Simulation summary

Crystal	Symmetry	Method	Static relative permittivity	experiment
SnZrSe₄	Imm2	r2SCAN and r2SCAN+rVV10	19	-
Ba₃Ge₆O₁₂N₂	P3̄	r²SCAN	12	-
indium oxyhydroxide	Pmn2₁	r²SCAN	10	-
CaV4O9	P4/n	PBEsol+U	8	-
ferroelectric cesium dihydrogen phosphate	-	r²SCAN	6	CsH2PO4 (P21/m): static permittivity 6.15 (285 K, at 9.5 GHz)
Li₁₀B₁₄O₂₅Cl₂	F23	r²SCAN	8	-
half-Heusler ZrFeTe	-	r²SCAN	34	-
K3MnCrO8	R3m	r²SCAN	8	-
LiRbSe	P4/nmm	r2SCAN and r2SCAN+rVV10	8	-
K₂SnCl₄·H₂O	Pnma	r²SCAN	10	-
Al₃Li₄Si₃O₁₂Cl	P4̄3n	r²SCAN	5	-
KZnBr₃·2H₂O	P2₁/c	r²SCAN	7	-
GaIn₂BiS₆	P2₁/m	r2SCAN and r2SCAN+rVV10	19	-
CaAgSe₂O₆	C2/c	r2SCAN and HSE06	8	-
Cr(BF4)F	C2/c	r2SCAN+U and HSE06	4	-
ErPS	Pnma	r²SCAN	19	-
Ta₂CoF₁₂	P1̄	r2SCAN+U+rVV10 and HSE06	5	-
KHC₄O₄Cl₂	P1	r²SCAN	6	-
BaCu₂Ge₃O₉·H₂O	Cmcm	r2SCAN and HSE06	10	-
TiFe₂Ba₃O₉	P6₃mc	r2SCAN+U and HSE06	31	-
Mo₂KO₂Cl₇	C2/c	r2SCAN+U+rVV10 and HSE06	5	-
WBa₄N₄Cl₂	P2₁/m	r2SCAN and r2SCAN+rVV10	12	-
LuFe2O4	Pm	r2SCAN+U and HSE06	29	LuFe2O4 (rhombohedral layered LuFe2O4, R-3m): static permittivity 20 (ceramic, broadband dielectric spectroscopy)
BaCsPS₄	Pnma	r2SCAN and r2SCAN+rVV10	9	-
VS₃	P2₁/m	r2SCAN+rVV10 and PBEsol+U	12	-
Rb2O2	Immm	r²SCAN	6	-
RbFeH₂P₂O₆	P6₃mc	r2SCAN+U and HSE06	7	-
chalcopyrite cadmium tin phosphide	-	r2SCAN and r2SCAN+rVV10	13	static permittivity 11.8 (chalcopyrite, 300 K, unpolarized, infrared)
calcium hypophosphite	C2/c	r2SCAN and r2SCAN+rVV10	5	-
CrAlSbO₆	P4₂nm	r2SCAN+U and HSE06	18	-
Sr3CaHf4O12	Pm	r²SCAN	30	-
ZnSeO4·H2O	C2/c	r²SCAN	8	-